crystal; space group; case; experiment; theory; result
Pb4Sn2TaAsO13; P21; -; -; HSE; theoretical direct band gap 2.58 eV
cubic Si3(BO3)4; I-43d, #220; -; -; HSE; "theoretical direct band gap 7.97 eV; density 1.96 g/cm3; energy above the lowest-energy combination of other phases 15 meV per atom"
rhombohedral Cs3LiSi4As4Te4; R3m, #160; -; -; r²SCAN; "shear modulus μ 2 GPa; E-modulus 6 GPa"
A7 antimony; -; -; volume = 30.21 Å³/atom (299 K, diffraction); r2SCAN+rVV10; atomic volume 30.7 Å^3/atom
LaAgO2; P63/mmc; -; -; r²SCAN; theoretical energy band gap 3.31 eV
K2MnV2O7; C2/c; (10-1) surface; -; r2SCAN+rVV10; γ_surf 0.51 J/m2
monoclinic SrMn3O4; P2/m, #10; -; -; HSE; total magnetic moment per atom 0.62 μB per atom
tetragonal LiAl2PS2; I-4m2, #119; temperature: 300, mass of: Li, mass: 24.3; -; Boltzmann equation in r2SCAN, with Li's mass set to 24.3; "directionally averaged κ_L at 300 K from the r2SCAN phonon BTE with one element's mass altered 20.39 W/m-K; lattice thermal conductivity along the most conductive direction at 300 K (BTE, r2SCAN, atomic mass of one element changed) 25.32 W/m-K; r2SCAN BTE phonon thermal conductivity κ_ph in the direction of poorest heat conduction at 300 K, with one element assigned a different mass 10.53 W/m-K; κ_lat anisotropy ratio (max/min) at 300 K from the r2SCAN phonon BTE with mass substitution on a single element 2.41; mean phonon thermal conductivity of the isotopically pure crystal at 300 K from the Boltzmann transport equation in r2SCAN, with the mass of one element altered 20.98 W/m-K; r²SCAN BTE mode-averaged phonon linewidth normalized by frequency at 300 K with mass substitution on one element 0.79 %"
rhombohedral HfZr2B6; R-3m, #166; -; -; r2SCAN+rVV10; atomic volume 10.1 Å^3/atom
beta-sodium trioxovanadate(V); -; -; -; r2SCAN+rVV10; "shear modulus μ 24 GPa; E-modulus 60 GPa"
orthorhombic silicon disulfide (SiS2); Ibam, #72; -; -; HSE; total magnetic moment per atom 0.00 μB per atom
CdZnGe2AsP3; P1; -; -; r²SCAN; incompressibility 75 GPa
Co2NiGaGe2; Cmmm; spin-orbit: if heavy; -; r²SCAN; "phonon-limited resistivity at 300 K along the most conductive direction (r2SCAN, with any spin-orbit correction) 2.92 uOhm cm; maximum-to-minimum directional resistivity ratio from r2SCAN with any spin-orbit coupling correction 17.11; ρ_ph(77 K) from Ziman's formula (r2SCAN, with any SOC correction) 1.12 uOhm cm; temperature coefficient of the phonon-limited resistivity at 300 K (r2SCAN, with any spin-orbit correction) 0.368 % per K; Drude relaxation time at 300 K (r2SCAN, with any spin-orbit correction) 24.1 fs; bare plasma frequency from the r2SCAN functional, after any correction for spin-orbit effects 5.12 eV"
rhombohedral Cu3Au3Ta2Te8; R3m, #160; -; -; r2SCAN+rVV10; total magnetic moment per atom 0.00 μB per atom
tetragonal Fe5CoB2; I-4m2, #119; -; -; r²SCAN; incompressibility 216 GPa
Ba4NiO5; P4/nmm; -; -; r2SCAN+U; "density 6.10 g/cm3; energy above the lowest-energy combination of other phases 6 meV per atom"